DFT results

## Ti2GaP (R-3m)
HSE06 hybrid DFT results
average volume per atom: 16.2 Å3/atom

## MgZn4SeTe4 (R3m)
r2SCANh results
average volume per atom: 28.3 Å3/atom

## Li2RaGeSe4 (I-42m), +1.6% biaxial strain in the (001) plane
PET-MAD-S 1.6 (machine-learned potential) results
average volume per atom: 27.8 Å3/atom

## cesium yttrium sulfide CsYS2 (P6_3/mmc)
DFT (PBEsol) results
average volume per atom: 27.9 Å3/atom

## Ge4C (R3m), +3% biaxial strain in the (0001) plane
r2SCAN+SOC results
average volume per atom: 19.3 Å3/atom

## barium palladium copper silicide BaPdCuSi (R3m)
r2SCAN meta-GGA results
average volume per atom: 22.2 Å3/atom

## calcium rhodium copper boride Ca2Rh3Cu2B4 (Fmmm)
DFT (PBEsol) results
average volume per atom: 13.0 Å3/atom

## RbLiCl2 (P4/nmm), +2.4% uniaxial strain along [001]
r2SCAN meta-GGA results
average volume per atom: 26.5 Å3/atom

## aluminum indium nitride AlIn3N4 (Pm-3m)
HSE06 hybrid DFT results
average volume per atom: 11.6 Å3/atom

## intermetallic NbAgNi4 (F-43m)
PET-OMat-S (machine-learned potential) results
average volume per atom: 12.8 Å3/atom

## intermetallic ZrAgIn (F-43m)
HSEsol results
average volume per atom: 21.9 Å3/atom

## Mg2La2Ag2SiGe3 (C2)
HISS+SOC results
average volume per atom: 21.1 Å3/atom

## Cd2YAsO6 (R3)
DFT (PBEsol) results
average volume per atom: 12.0 Å3/atom

## intermetallic ScPt2Cd (I-4m2)
BEEF-vdW results
average volume per atom: 17.8 Å3/atom

## lanthanum niobium sulfide LaNbS4 (C2/c)
MACE-MPA-0 (machine-learned potential) results
average volume per atom: 23.8 Å3/atom

## zinc-blende CdSe (F-43m), -1.6% uniaxial strain along [111]
PET-OMat-S (machine-learned potential) results
average volume per atom: 29.7 Å3/atom
lab value: unstrained CdSe (P63mc): volume 28.05 Å³/atom (diffraction)